{"compound": "dysprosium aluminum silicide (Dy2Al3Si2)", "space_group": "#12", "method": "r²SCAN", "enthalpy of formation [eV atom⁻¹]": -0.59}
{"compound": "intermetallic Ti5Sn", "space_group": "#65", "method": "r²SCAN", "K_0 [GPa]": 112}
{"compound": "Zn5Se4S", "space_group": "R3m", "method": "G0W0 with spin-orbit coupling", "theoretical band gap [eV]": 2.69, "measured": "ZnS0.2Se0.8 (P63mc): band gap 2.84 eV (nanostructure, UV-vis absorption edge)"}
{"compound": "chromium gallium nitride (Cr3GaN)", "space_group": "#115", "method": "r²SCAN", "enthalpy of formation [eV atom⁻¹]": -0.35}
{"compound": "sanmartinite (zinc tungsten oxide)", "method": "the RPA on the bulk modulus (on r2SCAN's orbitals)", "B_0 (RPA) [GPa]": 146, "measured": "bulk modulus 153 GPa (ultrasonic velocities)"}
{"compound": "Au2BrCl3", "space_group": "#2", "system": "(110) facet", "method": "r2SCAN+rVV10", "work function [eV]": 6.54}
{"compound": "SrZr(BO3)2", "space_group": "#148", "method": "r²SCAN", "K_0 [GPa]": 110}
{"compound": "GaSbTe", "space_group": "#62", "method": "HSE", "theoretical direct gap E_g^dir [eV]": 1.09}
{"compound": "AlSb2Se2Cl4", "space_group": "P-1", "method": "diffusion Monte Carlo on cohesion (with LDA's fixed nodes)", "atomisation energy per atom calculated with diffusion QMC [eV atom⁻¹]": 3.22}
{"compound": "scandium aluminum fluoride (ScAl2F9)", "space_group": "#164", "method": "diffusion Monte Carlo on cohesion (with LDA's fixed nodes)", "atomisation energy per atom calculated with diffusion QMC [eV atom⁻¹]": 5.576}
{"compound": "Au2SnSeS2", "space_group": "#36", "method": "DD-r2SCANH with spin-orbit coupling", "smallest vertical gap relative to the band gap E_g, both from DD-r2SCANH [eV]": 0.05}
{"compound": "calcium cobalt ruthenium oxide (Ca6Co3RuO12)", "space_group": "#155", "method": "derived from the RPA on the spins' coupling (on r2SCAN+U's orbitals)", "ΔE_RPA = E(FM) − E(lowest antiparallel order) [meV per magnetic atom]": 6.4}
{"compound": "Hf6FeGa2", "space_group": "P-62m", "system": "(10-10) surface", "method": "r²SCAN", "work function [eV]": 3.91}
{"compound": "intermetallic MnNi2", "space_group": "#141", "method": "r²SCAN", "K_0 [GPa]": 174}
{"compound": "ZnCrO(PO4)", "space_group": "#15", "method": "HSE", "theoretical band gap [eV]": 4.23}
{"compound": "Ca3PCl3", "space_group": "Pm-3m", "method": "r²SCAN", "shear modulus G [GPa]": 30, "Young modulus [GPa]": 73}